| compound | space group | case | functional | remark | result | experiment |
|---|---|---|---|---|---|---|
| trigonal AuGeTe | P-3m1, no. 164 | (0001) surface plane | r2SCAN+D4 | - | work function 4.78 eV | - |
| Y2WO6 | P2/c | - | r²SCAN | - | volume 12.4 Å³/atom | Y2WO6 (P212121): volume = 12.98 Å³/atom (diffraction) |
| BaSnS2 | P21/c | - | the Bethe-Salpeter equation (on r2SCAN's bands) | - | binding energy of the lowest singlet exciton by the Bethe-Salpeter equation 0.163 eV; height of the lowest singlet exciton above the lowest triplet 70.2 meV; separation of the lowest singlet from the first that isn't dark 79 meV; height of the first bright exciton above the lowest singlet 79 meV | - |
| BaZr(BO3)2 | R-3c | - | G0W0 from r2SCAN (with r2SCAN's spin-orbit coupling added) | - | computed least direct gap by G0W0 with spin-orbit coupling 7.15 eV; computed excess of the least direct gap over the band gap by G0W0 with spin-orbit coupling 0.00 eV | - |
| WC-type MoN | P-6m2 | - | r²SCAN | - | shear modulus 180.1 GPa; Young's modulus 465 GPa | MoN (P63mc): shear modulus = 190 GPa (ultrasonic sound velocities) |
| tetragonal Al2GeS | I-42d, no. 122 | - | r2SCANh | without LO-TO splitting | highest zone-center phonon frequency 405 cm-1 | - |
| triclinic Sn2Si2O7 | P-1, no. 2 | - | r2SCAN+rVV10 | - | density 4.94 g/cm³; energy above competing phases 81 meV/atom; cohesive energy 5.70 eV/atom | - |
| tetragonal La5SbTe4 | I4/m, no. 87 | (310) surface plane | r2SCAN+rVV10 | - | surface energy 0.62 J/m2 | - |